DFT results

Sc3CuIn2Al3 (space group P-62m, no. 189)
functional: HSE06
density of states within about 0.2 eV of the Fermi level: 0.420 states/eV per atom

Nb3W4Mo (space group P4/mmm, no. 123)
functional: HSE06
density of states within about 0.2 eV of the Fermi level: 0.413 states/eV per atom

laitakarite (Bi4Se2S), 1.5 GPa
functional: BEEF-vdW
density of states within about 0.2 eV of the Fermi level: 0.129 states/eV per atom

ZrAu5Sb (space group P4/mmm, no. 123)
functional: mBEEF
density of states within about 0.2 eV of the Fermi level: 0.508 states/eV per atom

Au5In (space group C2/m)
functional: WC
density of states within about 0.2 eV of the Fermi level: 0.302 states/eV per atom

LaPdCuZn (space group R3m, no. 160), -3.6% biaxial (11-20) strain at constant perpendicular cell length
functional: mBEEF
density of states within about 0.2 eV of the Fermi level: 0.519 states/eV per atom
mean Fermi velocity: 5.343 10⁵ m/s

ZnPt2In (space group Cmcm, no. 63)
functional: mBEEF
density of states within about 0.2 eV of the Fermi level: 0.240 states/eV per atom

B4N3As (space group P3m1), +1.2% biaxial strain in the (0001) plane
functional: v2-sregTM
density of states within about 0.2 eV of the Fermi level: 0.133 states/eV per atom

Sn2SSeTe2 (space group P3m1), +2% biaxial strain in the (0001) plane
functional: optB86b-vdW
density of states within about 0.2 eV of the Fermi level: 0.357 states/eV per atom

PtTe (space group R-3m, no. 166), uniaxial [1-100] strain of +2.4%
functional: HSE06+D3(BJ)
density of states within about 0.2 eV of the Fermi level: 0.370 states/eV per atom
mean Fermi velocity: 10.02 10⁵ m/s
energy relative to the unstrained cell: 2.719 meV/atom
uniaxial stress, positive in tension: 1.777 GPa

NiAs-type SnCu
functional: HSE06
remark: doubtful: the k-mesh, or the interpolation on it, may be too coarse
density of states within about 0.2 eV of the Fermi level: 0.266 states/eV per atom
mean Fermi velocity: 13.38 10⁵ m/s

Cr2Co (space group Fd-3m, no. 227), under biaxial strain of -1.5% in the (111) plane
functional: r²SCAN+rVV10
remark: doubtful: the average over energy may be far from the value at the Fermi level itself, and can even change the other way
density of states within about 0.2 eV of the Fermi level: 0.906 states/eV per atom

L12 CrNi3
functional: optB88-vdW+SOC
density of states within about 0.2 eV of the Fermi level: 1.182 states/eV per atom
largest spin moment on one atom: 2.128 μB
largest orbital moment on one atom, in size: 0.010 μB

ZrAgCu4 (space group F-43m, no. 216)
functional: OFR2
density of states within about 0.2 eV of the Fermi level: 0.548 states/eV per atom

Ba2AgCuAl6 (space group R-3m, no. 166)
functional: HISS
density of states within about 0.2 eV of the Fermi level: 0.280 states/eV per atom

BaAuPb3 (space group I4mm, no. 107)
functional: AM05
density of states within about 0.2 eV of the Fermi level: 0.372 states/eV per atom
shear modulus (Hill average): 9.61 GPa
Young's modulus (Hill average): 26.92 GPa
elastic constant C11: 55.59 GPa
elastic constant C12: 42.93 GPa
elastic constant C13: 37.75 GPa

Sc2Cu2GeSn (space group P3m1)
functional: r2SCAN
density of states within about 0.2 eV of the Fermi level: 0.165 states/eV per atom
Drude plasma energy (in the basal plane): 2.142 eV
resistivity times mean free path, ρλ (mean over directions): 62.97 10⁻¹⁶ Ω m²
resistivity times mean free path, ρλ (in the basal plane): 50.69 10⁻¹⁶ Ω m²

V2Ir3Si (space group P4/mmm)
functional: LAK
density of states within about 0.2 eV of the Fermi level: 0.582 states/eV per atom

Pd3In2S2 (space group R-3m, no. 166)
functional: LDA
density of states within about 0.2 eV of the Fermi level: 0.431 states/eV per atom

Sc2HfInC (space group P4/mmm)
functional: r2SCAN
density of states within about 0.2 eV of the Fermi level: 0.391 states/eV per atom
Drude plasma energy (mean over directions): 3.148 eV
Drude plasma energy (in the basal plane): 2.990 eV
Drude plasma energy (along c): 3.444 eV
resistivity times mean free path, ρλ (mean over directions): 21.14 10⁻¹⁶ Ω m²
resistivity times mean free path, ρλ (in the basal plane): 23.43 10⁻¹⁶ Ω m²

TiAu4 (space group I4/m, no. 87)
functional: r²SCAN+rVV10
density of states within about 0.2 eV of the Fermi level: 0.642 states/eV per atom

L10 CoPt (space group P4/mmm), +2% uniaxial strain along [001]
functional: revTPSS
density of states within about 0.2 eV of the Fermi level: 0.893 states/eV per atom
mean Fermi velocity: 4.371 10⁵ m/s
spin polarisation near the Fermi level: -58.10 %
largest spin moment on one atom: 1.929 μB
energy relative to the unstrained cell: 3.698 meV/atom
uniaxial stress, positive in tension: 4.683 GPa
experimental value: CoPt (P4/mmm): ordered moment = 1.7 μB (for Co, on a powder)

Ti3MoIr2 (space group Cmmm, no. 65), under biaxial strain of -1% in the (001) plane
functional: HSE06
density of states within about 0.2 eV of the Fermi level: 0.229 states/eV per atom
energy relative to the unstrained cell: 4.782 meV/atom
mean in-plane stress, positive in tension: -5.041 GPa

CdLaZnIn2 (space group I4mm, no. 107)
functional: AM05
density of states within about 0.2 eV of the Fermi level: 0.263 states/eV per atom

Nb3Ru (space group P4/mmm, no. 123)
functional: r2SCAN
density of states within about 0.2 eV of the Fermi level: 0.513 states/eV per atom
mean Fermi velocity: 5.809 10⁵ m/s
Drude plasma energy (mean over directions): 6.030 eV
Drude plasma energy (in the basal plane): 6.160 eV
Drude plasma energy (along c): 5.762 eV
resistivity times mean free path, ρλ (mean over directions): 9.951 10⁻¹⁶ Ω m²

HfPtPdAu (space group I-4m2, no. 119), fixed HfPtPdCu cell
functional: AM05
density of states within about 0.2 eV of the Fermi level: 0.268 states/eV per atom
mean Fermi velocity: 6.969 10⁵ m/s

Hf2RuCu (space group Fm-3m, no. 225)
functional: HSE06
density of states within about 0.2 eV of the Fermi level: 0.485 states/eV per atom
mean Fermi velocity: 4.271 10⁵ m/s
shear modulus (Hill average): 57.36 GPa
Young's modulus (Hill average): 154.5 GPa
elastic constant C11: 220.1 GPa
elastic constant C12: 142.5 GPa

CdLaSn (space group P6_3/mmc, no. 194)
functional: PBEsol
density of states within about 0.2 eV of the Fermi level: 0.645 states/eV per atom
shear modulus (Hill average): 36.25 GPa
Young's modulus (Hill average): 90.84 GPa
elastic constant C11: 123.5 GPa
elastic constant C12: 40.22 GPa
elastic constant C13: 46.43 GPa

ZrAgPdAl (space group I-4m2, no. 119), fixed ZrRhPdAl cell
functional: LDA
density of states within about 0.2 eV of the Fermi level: 0.463 states/eV per atom
mean Fermi velocity: 3.357 10⁵ m/s

iron disilicide (space group P4/mmm, no. 123), uniaxial [001] strain of +1%
functional: LDA
density of states within about 0.2 eV of the Fermi level: 0.388 states/eV per atom
mean Fermi velocity: 2.560 10⁵ m/s
energy relative to the unstrained cell: 1.654 meV/atom
uniaxial stress, positive in tension: 4.400 GPa

Ti5Mo4Al (space group P4/mmm, no. 123)
functional: vdW-DF
density of states within about 0.2 eV of the Fermi level: 1.333 states/eV per atom

HfNbSe3Te (space group P3m1, no. 156)
functional: optB88-vdW
density of states within about 0.2 eV of the Fermi level: 0.526 states/eV per atom